Simulation summary

When Rh2CoNi2Al5 (space group C2/m) is calculated with PET-OMat-S (machine-learned potential), the mean atomic volume is 13 Å^3/atom. When SnTiSr₂O₆ (space group No. 87) is calculated with revPBE, the mean atomic volume is 13 Å^3/atom. We ran PET-OMat-S (machine-learned potential) on Ni₂PdPtSi₃Ge (space group No. 6) and found that its mean atomic volume is 14 Å^3/atom. When HfO2 (P21/c) is measured, the volume is 11.53 Å³/atom (diffraction). We ran DFT-PBE on rutile HfO₂ and found that its mean atomic volume is 13 Å^3/atom. When SnZn₂SiO₆ (space group No. 146) is calculated with DFT-PBEsol, the mean atomic volume is 10 Å^3/atom. We ran DFT (LDA) on Ga₂In₂Al₄Te₃Se₅ (space group No. 6) and found that its mean atomic volume is 27 Å^3/atom. We ran PET-OMAD-S+D3(BJ) (machine-learned potential) on TiZrSeS₅ (space group No. 6) and found that its mean atomic volume is 18 Å^3/atom. We ran PBEsol+U on Ga₂Al₂ZnCdO₈ (space group No. 44) and found that its mean atomic volume is 10 Å^3/atom. We ran DFT-r2SCAN on HgZnS₂ (space group No. 8) and found that its mean atomic volume is 23 Å^3/atom. When La4Sc3InO12 (space group P-1) is calculated with DFT-PBEsol, the mean atomic volume is 13 Å^3/atom. Experiment gives Si (Fd-3m) a volume of 20.02 Å³/atom (298 K, diffraction). We ran DFT-PBE on c-Si and found that its mean atomic volume is 20 Å^3/atom. When Co5NiCu2 (space group P2/m) is calculated with PET-OMat-S (machine-learned potential), the mean atomic volume is 11 Å^3/atom.